Experiment gives NiMnSb (F-43m) a volume of 17.29 Å³/atom (diffraction). With optB86b-vdW, we obtain for half-Heusler NiMnSb (F-43m) a cell volume per atom of 16.8 Å³ per atom.
In the lab, AgAsSe2 (phase not stated) shows a formation enthalpy of -54.4 kJ/mol (298 K, EMF). With MS2, we obtain for rhombohedral AgAsSe2 (R-3m) a ΔEf of -0.03 eV per atom.
When FeK2Ge3Se8 (P21) is measured, the band gap is 1.95 eV (monoclinic). Calculations on monoclinic FeK2Ge3Se8 (P21) with PBE0 yield a computed minimum direct energy gap of 3.03 eV.
In the lab, CaO2H2 (P-3m1) shows a formation enthalpy of -986.09 kJ/mol, or -2.044 eV/atom (single crystal, 298.15 K, solution calorimetry). Calculations on trigonal CaO2H2 (P-3m1) with HSEsol yield a ΔEf of -2.00 eV per atom.
Measurements on GaAs (F-43m) find a volume of 22.59 Å³/atom (diffraction). With r²SCAN, we obtain for the gallium arsenide GaAs a cell volume per atom of 22.7 Å³ per atom.
When RbI (Fm-3m) is measured, the highest zone-centre phonon is 76 cm⁻¹ (film, far-infrared transmission). With vdW-DF3-opt2, we obtain for rock-salt RbI (remark: without LO-TO splitting) a highest phonon wavenumber at q = 0 (without LO–TO splitting) of 82 cm^-1.
As measured, Cs2AgVS4 (Fddd) has a volume of 30.87 Å³/atom (diffraction). Calculations on orthorhombic cesium silver vanadium sulfide Cs2AgVS4 (Fddd) with r²SCAN+rVV10 yield a cell volume per atom of 30.3 Å³ per atom.
Calculations on monoclinic cesium mercury iodide Cs2Hg3I8 (Cm) with PBE0 (remark: it relaxed far from the starting structure) yield a ΔEf of -0.86 eV per atom.
With AM05, we obtain for alpha-IrLi2O3 a C33 of 183 GPa, a C44 of 52.2 GPa and a C66 of 65.9 GPa.
Calculations on trigonal iron bromide FeBr2 (P-3m1) with revPBE (remark: it relaxed far from the starting structure) yield a computed Eg of 0.00 eV.
Calculations on monoclinic titanium chloride TiCl4 (P21/c) with revPBE+D3 yield a cell length a of 9.563 Å, a lattice constant b of 6.429 Å, a c lattice constant of 9.567 Å and a β of 101.90 °.
In experiments on Si (Fd-3m), the highest zone-centre phonon is 519.5 cm⁻¹ (diamond, Raman). Calculations on diamond cubic Si (Fd-3m) with revPBE (remark: without LO-TO splitting) yield a highest phonon wavenumber at q = 0 (without LO–TO splitting) of 500 cm^-1.
With PBE0, we obtain for BiO(IO3) (Pca21) a computed minimum direct energy gap of 4.79 eV.
With RPBE, we obtain for Ti4AlN3 MAX phase (remark: the same as without the splitting, since it is a metal in RPBE) a maximum Gamma-point phonon wavenumber with the LO-TO correction of 579 cm^-1.
In experiments on WMnO4 (P2/c), a = 4.824, b = 5.75, c = 4.99 Å (on the paper's own axes). With DFT-LDA, we obtain for hübnerite (WMnO4) a cell length a of 4.613 Å, a lattice constant b of 5.601 Å, a c lattice constant of 4.921 Å and a β of 90.83 °.
As measured, GaS (P63/mmc) has a C33 of 36 GPa, a C44 of 12 GPa (single crystal) and a C66 of 44.3 GPa (Brillouin scattering by Polian et al.). Calculations on β-GaS with PBE0 yield a C33 of 2.1 GPa, a C44 of 0.9 GPa and a C66 of 41.1 GPa.